Simulation summary

Ca3N2 in P-3m1, no. 164, +2.4% (10-10) biaxial strain, out-of-plane dimension fixed by TPSSh => calculated energy band gap 2.08 eV; vs experiment: unstrained Ca3N2 (α, anti-bixbyite, Ia-3): band gap 1.55 eV
rocksalt SnAs in Fm-3m, no. 225, under 1 GPa pressure by PET-OMAD-S (machine-learned potential) => v_L (polycrystal) 4.037 km/s, transverse acoustic velocity v_T in polycrystalline form 2.076 km/s, θ_D^el 243.5 K; vs experiment: SnAs (Fm-3m) at ambient pressure: Debye temperature 204 K (single crystal, calorimetric, T^3 term of low-temperature specific heat)
Si6GeCSn4 in C2, no. 5 by WC => density of states within about 0.4 eV of the Fermi energy 0.138 states/eV per atom
Ga2MgO4 in R3m, no. 160 by r2SCAN => lattice constant a 5.880 Å, lattice parameter c 14.37 Å, density ρ 5.276 g/cm3, nearest-neighbor distance averaged over all atoms 1.931 Å; vs experiment: Ga2MgO4 (spinel, Fd-3m): density 5.298 g/cm³ (X-ray density)
PdMoHf2 in Fm-3m, no. 225 by PBEsol => density of states within about 0.2 eV of the Fermi energy 0.399 states/eV per atom, average band velocity magnitude at E_F 4.501 10⁵ m/s, G_VRH 77.13 GPa, Young's modulus (Voigt–Reuss–Hill average) 202.2 GPa, C11 288.1 GPa, C12 123.0 GPa
CoWGe in P6_3mc, no. 186 by SevenNet-l3i5 (machine-learned potential) => lowest zone-center optical phonon frequency (negative if imaginary) 88.75 cm-1
GaMn3Hf2 in R-3m, no. 166, biaxially strained by +1% in the (0001) plane by mBEEF => V/N 14.2 Å^3/atom
IrGaS in Pmn21 by r2SCAN => lattice constant a 2.926 Å, lattice parameter b 5.439 Å, lattice parameter c 6.153 Å, density ρ 9.969 g/cm3, nearest-neighbor distance averaged over all atoms 2.356 Å